Crystal, Symmetry, Case, Functional, Remark, Result, observed
monoclinic NbSb2, "C2/m, #12", -1.6% (010) biaxial strain, r2SCAN, -, a-axis length 10.12 angstrom; length of lattice vector b 3.721 angstrom; lattice parameter c 8.263 angstrom; volumetric mass density 8.298 g/cc; average distance from each atom to its closest neighbor 2.843 angstrom; distance from antimony to the closest atom in its first coordination shell 2.776 angstrom, "NbSb2 (C2/m): a = 10.237, b = 3.631, c = 8.331 Å (polycrystal, 295 K, X-ray diffraction, on the paper's own axes); unstrained NbSb2 (monoclinic, C2/m): density = 8.22 g/cm³"
antiperovskite Mn3GaC, -, FM ordering, PBEsol, -, magnetic moment 0.8 μ_B/atom, "Mn3GaC (Pm-3m): saturation moment per atom = 0.6622 μB (powder, in a saturating field, 4.2 K, high-field magnetisation)"
monoclinic ZrPtP2Cl2, "Pm, #6", -, SevenNet-l3i5+D3(BJ) (machine-learned potential), doubtful: it relaxed to a cell whose proportions differ from the given one's by over 8%, formation energy -0.9 eV per atom, -
rhombohedral BaSrTi2O6, "R3m, #160", +2% (0001) biaxial strain, HSEsol, -, calculated lowest direct band-gap energy E_dir 3.638 eV, "BaSrTi2O6 (alloy, Pm-3m): smallest direct gap = 3.96 eV (film, optical transmittance)"
InGaSb2, Pmmn, -, PBEsol, -, cell volume per atom 30 Å3/atom, -
CsRbMnCl4, I4mm, spins alternating (001) planes, PBE, -, cell volume per atom 32 Å3/atom, -
tetragonal TiNbCuRuAl4, "P-4m2, #115", uniaxially strained by +1.5% along [100], PBE, -, calculated E_gap 0.0 eV, -
hexagonal TiCoSi, "P-62m, #189", uniaxially strained by -1% along [1-100], PBEsol, -, average Poisson strain 0.291 %, -
monoclinic Sc2InAl2N5, "C2/c, #15", -, PBE, -, electron effective mass 0.46 m_0, -
tetragonal Pb2TiSnO6, "I4mm, #107", pressure: 6 GPa, r2SCAN+rVV10, -, hole eff. mass (directional harmonic avg.) 0.582 m_0, -
orthorhombic GaSc5N6, "Amm2, #38", -1% (001) biaxial strain, r2SCAN, -, hole eff. mass (directional harmonic avg.) 0.389 m_0; strain energy 2.319 meV/atom; direction-averaged in-plane stress σip (positive for tension) -2.624 GPa, -
Sc4GaN5, C2/m, "+2% biaxial strain in the (100) plane, other dimensions held", PBE, -, hole eff. mass (directional harmonic avg.) 0.432 m_0; direction-averaged in-plane stress σip (positive for tension) 8.881 GPa, -
tetragonal W, "I4/mmm, #139", -, PBE, -, cell volume per atom 16 Å3/atom, W (Im-3m): volume = 15.85 Å³/atom (diffraction)
monoclinic ZrPtS4, "P2/m, #10", -, rev-vdW-DF2, -, hole eff. mass (directional harmonic avg.) 0.525 m_0, -
ZnAl6SnN8, Pm, -4.5% uniaxial strain along [010], PBE, -, hole eff. mass (directional harmonic avg.) 0.681 m_0; strain energy 21.48 meV/atom; applied uniaxial stress (σ > 0 for tension) -13.64 GPa, -
RbCdScN2, P-4m2, -, LDA, -, cell volume per atom 20 Å3/atom, -
CoFe, R-3m, started as R-3m, r2SCAN, -, electronic DOS in a window of about ±0.2 eV centered on the Fermi energy 0.776 states/eV per atom; spin polarization near the Fermi level -66.94 %; highest spin moment of any atom 2.811 μB, "CoFe (ordered CsCl type, Pm-3m): ordered moment = 3.05 μB (for Fe, approximate)"
NbSe2, -, "isolated sheet, in-plane uniaxial ε = +1.5%, ⊥ shortest lattice translation, other dimensions kept constant", MACE-MPA-0 (machine-learned potential), without LO-TO splitting, highest optical phonon frequency at Γ 288 cm⁻¹, -
MgHg2S2Se, P3m1, -, PBEsol, -, formation energy -0.6 eV per atom, -
orthorhombic TiSi, "Cmmm, #65", uniaxially strained by +0.5% along [001], PBE, -, cell volume per atom 15 Å3/atom, -
tetragonal LaTiAl2O6, "P4/mmm, #123", -, PBE, -, cell volume per atom 10 Å3/atom, -
tetragonal TiNbRu2, "P4/mmm, #123", -, PBE, -, cell volume per atom 15 Å3/atom, -
monoclinic Al4Ga4P5As3, "Cm, #8", -, HSE06@PBE, -, calculated E_gap 2.0 eV, -
orthorhombic HfSiO4, "Cmmm, #65", -, B3LYP, -, calculated E_gap 3.9 eV, HfSiO4 (amorphous): band gap = 6.0 eV